In2AsSb (P3m1) (at 3 gigapascals) was studied in B3PW91, where its calculated band gap E_g equals 0.00 eV. Measurements on InAs0.50Sb0.50 (alloy, zinc blende, F-43m) find a band gap of 0.11 eV (film, 5 K, magneto-infrared transmission).
In6Se7 (P2_1/m) (biaxially strained by +2.4% in the (001) plane) was studied in r2SCANh (remark: doubtful), where its calculated band gap E_g equals 0.80 eV. As measured, unstrained In6Se7 (monoclinic, In6Te7 type, P21/m) has a band gap of 0.34 eV (indirect).
Within HSE06@PBE, Cd4S3Te (Cm) (at 4 gigapascals) is found to have a calculated band gap E_g of 1.24 eV.
In2GaAlS6 (Cm) was studied in HSE06@PBE, where its calculated band gap E_g equals 2.28 eV.
LuOBiS2 (P4/nmm) (on the lattice of LaOBiS2) was studied in HSE06, where its calculated band gap E_g equals 1.31 eV.
Within GW (G₀W₀@PBE), ZnHgS2 (P-4m2) (uniaxial [100] strain of +1.5%, laterally clamped) is found to have a calculated band gap E_g of 1.08 eV.
Within B3LYP, NaBa2Ta3O10 (P4/mmm) is found to have a calculated band gap E_g of 3.87 eV.
Within GGA-PBEsol, GaAl (C2/m) is found to have a calculated band gap E_g of 0.00 eV.
Within LDA, CdCl2-type nickelous chloride (R-3m) is found to have a calculated band gap E_g of 0.63 eV. Experimentally, NiCl2 (R-3m) has a band gap of 4.7 eV.
LiAg7 (Fm-3m) (on the lattice of LiPt7) was studied in GGA-PBE, where its calculated band gap E_g equals 0.00 eV.
Within LDA (VWN), V2TaMoC4 (C2/m) is found to have a calculated band gap E_g of 0.00 eV.
WO3 (tungstia) (Pm-3m) (lattice fixed to that of ReO3) was studied in r2SCAN+SOC, where its calculated band gap E_g equals 0.82 eV. In the lab, unstrained WO3 (monoclinic, P21/c) shows a band gap of 2.8 eV.
Within LDA, Cr3GeO8 (Pmmm) is found to have a calculated band gap E_g of 0.00 eV.
Within GW (G₀W₀@PBEsol), Mg4ZrN4 (P-43m) ((001) in-plane biaxial strain of +1.5%, no out-of-plane cell relaxation) is found to have a calculated band gap E_g of 3.17 eV.
Within PBE0@PBE, CdZnTe2 (Pmm2) is found to have a calculated band gap E_g of 2.21 eV.
Cd2SnZnO4 (P4mm) was studied in HSE06 (remark: doubtful: the step to a band edge, which was taken from another method's bands, may not hold here), where its calculated band gap E_g equals 0.69 eV.
Pb2ZrSnO6 (I4mm) (on the lattice of Pb2ZrTiO6) was studied in TPSS, where its calculated band gap E_g equals 2.43 eV.
Within GGA-PBE, RbYAg8 (C2/m) is found to have a calculated band gap E_g of 0.00 eV.
TiSiO4 (titanium orthosilicate) (P-3m1) was studied in HSE06, where its calculated band gap E_g equals 4.94 eV.
Within HSE06, alpha-PbO2-type magnesium dihydride (input cell of Pbcn symmetry) is found to have a calculated band gap E_g of 4.73 eV.
TaCrMoC3 (P3m1) (+1% biaxial strain in the (0001) plane) was studied in r²SCAN, where its calculated band gap E_g equals 0.00 eV.
Within TPSS, Si8C5Ge3 (Pm) (at 20 gigapascals) is found to have a calculated band gap E_g of 0.00 eV.
Within HSE06@PBE, RuO4 (ruthenium tetraoxide) (C2/c) (at 4 gigapascals) is found to have a calculated band gap E_g of 3.43 eV.
Mg2SSe (R3m) was studied in HSE06, where its calculated band gap E_g equals 3.75 eV.
Within LDA, LiSn2C4 (Amm2) is found to have a calculated band gap E_g of 0.00 eV.
Ge6SeTe5 (Cm) (biaxially strained by -2% in the (001) plane) was studied in HSE06@PBE, where its calculated band gap E_g equals 0.60 eV.
MnAs (F-43m) was studied in LDA, where its calculated band gap E_g equals 0.00 eV. Experiment gives MnAs (P63/mmc) a band gap of 0 eV (metallic, no gap).
Within PBE0, Pb2ZrTiO6 (lead zirconate titanate 50/50) (P4/mmm) is found to have a calculated band gap E_g of 4.02 eV.
Sn3PO4F3 (R3) (biaxially strained by -1% in the (0001) plane) was studied in GGA-PBE, where its calculated band gap E_g equals 3.86 eV. As measured, Sn3PO4F3 (R3) has an optical gap of 4.31 eV (at room temperature, by diffuse reflectance, on a powder).
Within HSE06@PBE, GeSi9 (Imm2) (+4.5% [100]/[001] shear strain) is found to have a calculated band gap E_g of 0.81 eV.
A two-dimensional structure of Ca2ZnCl6 was studied in GGA-PBE, where its calculated band gap E_g equals 4.25 eV.
arsenopyrite-type cobalt diantimonide ((001) in-plane biaxial strain of +3%, no out-of-plane cell relaxation) was studied in GGA-PBEsol, where its calculated band gap E_g equals 0.00 eV. Experimentally, unstrained CoSb2 (P21/c) has a band gap of 0.17 eV (thermal gap).